Task: estimate the BEEF-vdW result for a neutral Se vacancy (site 1 of 5) in Cd8S3Se5 (P3m1) (48-atom cell).
Answer: computed maximum gap around the Fermi energy 0.915 eV and computed highest occupied to lowest unoccupied eigenvalue gap 0.915 eV

Task: estimate the DFT-HSE06 result for a substitutional Sb impurity at the S site (SbS) in BaAg₂SiSTe₃ (P1, no. 1) (site fraction 1/4).
Answer: computed maximum gap around the Fermi energy 0.654 eV and computed highest occupied to lowest unoccupied eigenvalue gap 0.000 eV

Q: What does HSE06+D3(BJ) give for Pt₅S₄Se₅Te (P3m1, no. 156) (remark: doubtful: the k-points may have missed a band edge, or a crossing of bands)?
A: The computed maximum gap around the Fermi energy is 0.270 eV and the computed highest occupied to lowest unoccupied eigenvalue gap is 0.270 eV.

When FeSO4F (C2/c) is measured, the ordered moment is 4.32 μB (for Fe, at 2 K, by neutron diffraction).
Task: estimate the B3PW91 result for FeSO4F (C2/c) (remark: not the ground state).
Answer: computed maximum gap around the Fermi energy 3.247 eV, computed highest occupied to lowest unoccupied eigenvalue gap 3.247 eV and maximum site-projected spin moment 4.297 μB

Q: What does DFT-HSE06 give for potassium hexafluoroosmate(V) (R-3, no. 148)?
A: The computed maximum gap around the Fermi energy is 3.533 eV, the computed highest occupied to lowest unoccupied eigenvalue gap is 3.533 eV and the maximum site-projected spin moment is 1.487 μB.

Q: What does DD-RSH-CAM give for a substitutional Fe impurity at the Si site (FeSi) (site 5 of 5) in triclinic CaSi₂O₅ (site fraction 1/8) (remark: doubtful)?
A: The computed maximum gap around the Fermi energy is 4.220 eV.

When undoped ZnCN2 (I-42d) is measured, the band gap is 4.32 eV (indirect gap).
Task: estimate the DFT-r2SCAN result for a substitutional Ga impurity at the C site (GaC) in zinc cyanamide (C2, no. 5) (site fraction 1/8).
Answer: computed maximum gap around the Fermi energy 2.092 eV and computed highest occupied to lowest unoccupied eigenvalue gap 0.722 eV

Q: What does DFT-HSE06 give for a substitutional Sb impurity at the Sn site (SbSn) (site 2 of 3) in Sn₃Ge₄Si₃ (Imm2, no. 44) (site fraction 1/9)?
A: The computed maximum gap around the Fermi energy is 0.616 eV and the computed highest occupied to lowest unoccupied eigenvalue gap is 0.000 eV.

Q: What does DFT-HSE06 give for a substitutional Co impurity at the Cu site (CoCu) in BaCu₂O₂ (I4₁/amd, no. 141) (site fraction 1/12)?
A: The computed maximum gap around the Fermi energy is 1.802 eV, the computed highest occupied to lowest unoccupied eigenvalue gap is 1.802 eV, the total spin magnetic moment of the cell is 2 μB and the maximum site-projected spin moment is 1.997 μB.

Task: estimate the DD-RSH-CAM result for BaV2O6 (C222).
Answer: computed maximum gap around the Fermi energy 6.164 eV and computed highest occupied to lowest unoccupied eigenvalue gap 6.164 eV

Q: What does SCAN+rVV10 give for Pb6S2Se3Te (P3m1)?
A: The computed maximum gap around the Fermi energy is 0.630 eV and the computed highest occupied to lowest unoccupied eigenvalue gap is 0.630 eV.

Task: estimate the HISS result for MgZn3Se4 (P-43m).
Answer: computed maximum gap around the Fermi energy 3.078 eV and computed highest occupied to lowest unoccupied eigenvalue gap 3.078 eV